{"formula": "AlCu", "sg": "R-3m", "xc": "GGA-PBEsol", "formation energy from the elements [eV atom⁻¹]": -0.12, "expt.": "AlCu (C2/m): formation enthalpy = -9.5 kcal/mol (298 K)"}
{"formula": "L10 NiPt", "xc": "GGA-PBE", "electronic DOS in a window of about ±0.2 eV centered on the Fermi energy [states/eV per atom]": 1.414, "mean carrier speed at the Fermi energy [10⁵ m/s]": 3.379, "DOS spin polarization near E_F [%]": -60.21, "largest atomic spin magnetic moment [μ_B]": 0.764, "expt.": "Ni0.5Pt0.5 (alloy, Fm-3m): ordered moment = 0.28 μB (for Ni, magnetic diffuse neutron scattering)"}
{"formula": "AlPb₂TaO₆ (aluminum lead tantalum oxide)", "sg": "Pmm2", "xc": "HSE", "computed E_g (direct) [eV]": 2.570}
{"formula": "Ir2Si", "sg": "P63/mmc", "case": "at 5 GPa", "xc": "MS2", "electronic DOS in a window of about ±0.2 eV centered on the Fermi energy [states/eV per atom]": 0.456}
{"formula": "Ga2AlAs3", "sg": "Imm2", "case": "-2% biaxial strain in the (001) plane", "xc": "PET-OMAD-S+D3(BJ) (machine-learned potential)", "average volume per atom [Å³ per atom]": 21.7}
{"formula": "Ta5Ge3", "sg": "I4/mcm", "xc": "GGA-PBE", "electronic DOS in a window of about ±0.4 eV centered on the Fermi energy [states/eV per atom]": 0.372}
{"formula": "BaCd₂PAs", "sg": "P4mm", "case": "in the BaCa₂PAs lattice", "xc": "GGA-PBE", "remark": "doubtful", "elastic stiffness c44 [GPa]": 6.36, "polycrystalline Poisson's ratio ν (Hill average)": 0.226, "longitudinal acoustic velocity (polycrystalline average) [km s⁻¹]": 2.323, "shear sound speed (polycrystalline) [km s⁻¹]": 1.382, "θ_D from the mean sound velocity [K]": 137.0}
{"formula": "AlGe2TaO6", "sg": "Fm-3m", "case": "at 6 GPa", "xc": "PBE0@PBE", "computed energy gap [eV]": 3.78}
{"formula": "L12 Ni₃Si", "case": "in the Ni₃Ge lattice", "xc": "GGA-PBE", "average nearest-neighbour interatomic distance [Å]": 2.531, "Si-site bond length averaged over the 12 nearest neighbours [Å]": 2.531}
{"formula": "intermetallic Fe₆PtNi", "sg": "P4/mmm", "xc": "MACE-MPA-0 (machine-learned potential)", "remark": "without LO-TO splitting", "maximum zone-center phonon frequency (no LO-TO splitting) [1/cm]": 258}
{"formula": "CuGaSiO₄", "sg": "Cc", "case": "+1% isotropic strain within the (001) plane", "xc": "GGA-PBE", "average volume per atom [Å³ per atom]": 12.0}
{"formula": "hcp Mg", "sg": "P63/mmc", "case": "-2% biaxial strain in the (0001) plane", "xc": "PW91", "remark": "doubtful", "energy relative to the unstrained structure [meV atom⁻¹]": 4.873}